Crystal; Symmetry; Case; Functional; Cell volume per atom [Å^3/atom]; experiment
tetragonal Cu2SrSiS4; #121; +3.6% biaxial strain in the (001) plane; GGA-PBEsol; 19.3; -
InTe; Fmm2; -; rev-vdW-DF2; 36.6; InTe (Fm-3m): volume 29.22 Å³/atom (diffraction)
tetragonal cesium potassium sodium telluride (CsKNa2Te2); #99; +1.2% biaxial strain in the (110) plane; HSE; 38.9; -
cubic Mg-Y-Ag compound Mg2YAg; #216; -; SevenNet-l3i5 (machine-learned potential); 22.7; -
rhombohedral cadmium mercury selenide (Cd3Hg2Se5); #160; +1% biaxial strain in the (10-10) plane; vdW-DF3-opt2; 29.6; -
CuPt; P4/mmm; -; LDA; 13.0; -
trigonal Al2NP; #156; at 2.5 GPa; HSE; 14.6; -
tetragonal Sr-Mg-Ga compound SrMg6Ga2; #123; -; GGA-PBEsol; 23.2; -
hexagonal Ba-Ag compound BaAg5; #191; -; r²SCAN; 22.7; volume 22.42 Å³/atom (diffraction)
tetragonal WHfGe2Si2; #99; -; revTPSS; 15.2; -
tetragonal Sr-Pt-Ga compound SrPtGa3; #107; -; GGA-PBEsol; 20.1; -
orthorhombic indium gallium aluminum phosphide (InGa2Al2P5); #44; -; PET-MAD-S 1.6 (machine-learned potential); 21.4; -
IrRh; I41/amd; -; MS-B86bl; 13.8; -
tetragonal calcium cadmium silicide (CaCdSi); #129; -; LDA; 21.5; -
TaV2Si6; C222; -; HISS; 12.9; -
monoclinic Ca2SrRa3Se3Te3; #8; -; GGA-PBEsol; 35.4; -